Simulation summary

the chromium sulfide Cr<sub>2</sub>S<sub>15</sub> (space group #146) was studied in PBE, where its mean atomic volume equals 26.9 Å3/atom.
Within r²SCAN+rVV10, Pb<sub>3</sub>Zn<sub>3</sub>V<sub>2</sub>TeO<sub>14</sub> (space group #150) is found to have a mean atomic volume of 14.3 Å3/atom. As measured, Pb3Zn3V2TeO14 (P321) has a volume of 14.47 Å³/atom (293 K, diffraction).
Within r²SCAN+D3, Mg(OH)<sub>2</sub>·H<sub>2</sub>O (space group #9) is found to have a mean atomic volume of 6.8 Å3/atom.
PdCrO2 (space group R-3m) was studied in r2SCAN, where its mean atomic volume equals 11.2 Å3/atom.
Within HSE06+D3, TiGeBr<sub>6</sub> (space group #146) is found to have a mean atomic volume of 28.2 Å3/atom.
Cs<sub>2</sub>SiN<sub>2</sub> (space group #72) (NM calculation) was studied in r²SCAN+rVV10, where its mean atomic volume equals 22.5 Å3/atom.
La3Tl5 (space group Cmcm) was studied in PBE, where its mean atomic volume equals 30.7 Å3/atom.
Within r2SCAN, LaPt3Cu2 (space group P6/mmm) is found to have a mean atomic volume of 17.3 Å3/atom.
RuMoCl6 (space group C2) was studied in r²SCAN+U+rVV10, where its mean atomic volume equals 23.5 Å3/atom.
NaY(PO<sub>4</sub>)F (space group #12) was studied in r2SCAN, where its mean atomic volume equals 12.0 Å3/atom.
Within r²SCAN+rVV10, Sr2As2O7 (space group C2/m) is found to have a mean atomic volume of 16.0 Å3/atom.
Within PBEsol, the iron gallium fluoride Fe<sub>3</sub>GaF<sub>12</sub> (space group #167) is found to have a mean atomic volume of 12.8 Å3/atom.
Within r²SCAN+D3, γ-CuI is found to have a mean atomic volume of 26.7 Å3/atom. Experimentally, it has a volume of 27.74 Å³/atom (diffraction).
Within r²SCAN+rVV10, Lu2HfN3Br (space group R-3m) is found to have a mean atomic volume of 15.4 Å3/atom.
B1 Cu1 Mg2 Ni5 (space group #139) was studied in r2SCAN, where its mean atomic volume equals 11.3 Å3/atom.
Cs<sub>2</sub>GeF<sub>6</sub> (space group #136) was studied in r²SCAN+rVV10, where its mean atomic volume equals 25.8 Å3/atom. Measurements on Cs2GeF6 (Fm-3m) find a volume of 20.18 Å³/atom (diffraction).